DFT results

SevenNet-0 (machine-learned potential) gives Sb substituting for Se (site 1 of 6) in PdTaNbSe6 [Cm] (1 in 30) (remark: doubtful: it includes the strain energy of another functional's geometry) a substitution energy of 0.87 eV. PBE0 gives AlNbO4 [Pbcn] a calculated band gap of 4.99 eV. PBE gives the (10-10) surface of CdMn3Te4 [P-3m1] (7.3 Å film) (remark: not the ground state) a calculated band gap of 0.00 eV. WC predicts that a (0 0 1)-oriented hafnium germanate surface [P2/c] (4.9 Å thick layer) has an ionization energy of 5.51 eV. SevenNet-0 (machine-learned potential) predicts that Ti3TaNi2Al6 [P2/m] has a volume of 15.0 Å³/atom. r2SCAN predicts that a sheet of InGaSe2 [R3m] (2 layers) (remark: doubtful) has an ionization energy of 6.06 eV. PBEsol predicts that ScHfCo2In [Cmmm] has a density of states within about 0.4 eV of the Fermi level of 0.982 states/eV per atom. BLYP gives the V_O[0] defect (5-fold site) in orthorhombic potassium metaniobate (30-atom supercell, elemental reference states) (remark: doubtful: it includes the strain energy of another functional's geometry) a formation energy of 4.80 eV. GLLB-SC predicts that SnSiO4 [Cmmm] has a calculated smallest direct gap of 4.069 eV. PBE predicts that a (0001)-oriented elemental tin surface [P63/mmc] (hydrogen-terminated film, 3.8 Å thick) has an ionization energy of 5.07 eV. PBE+D3(BJ) gives a 2D sheet of 4Hb-tantalum(IV) selenide (4 layers thick) a density of states within about 0.2 eV of the Fermi level of 0.624 states/eV per atom. TPSS predicts that the Ga_Si defect (site 2 of 5) in Si5C3Ge2 [Cm] (1 out of 15) has a density of states within about 0.4 eV of the Fermi level of 0.173 states/eV per atom. PBEsol gives the (110) surface of Ti2N2O [Cmc21] (10.3 Å film) a calculated band gap of 2.15 eV. PBEsol predicts that the Hg_Ag defect in CaAgPO4 [Cmcm] (1 out of 4) has a lattice constant a of 5.610 Å, a lattice constant b of 9.184 Å, a lattice constant c of 7.030 Å, a mean distance from the doped site to its 4 nearest neighbours of 2.565 Å and a change in volume per atom of 1.959 %. PBEsol predicts that the V_Fe[0] defect (next to 8 Fe) in Fe7Ru [Im-3m] (Ru-rich environment, 32 atoms per supercell) has a formation energy of 2.53 eV. In the lab, TiO2 (P42/mnm) shows a volume of 10.38 Å³/atom (diffraction). SevenNet-0 (machine-learned potential) gives bronze-phase titanium(IV) oxide a volume of 12.2 Å³/atom.